At the r2SCAN level, rhombohedral perovskite BiAlO3 shows an incompressibility of 133 GPa.
According to r2SCAN, AgGaTe2 in I-42d has a volume per atom of 30.7 A^3/atom. Experimentally, it has a volume of 29.51 Å³/atom (diffraction).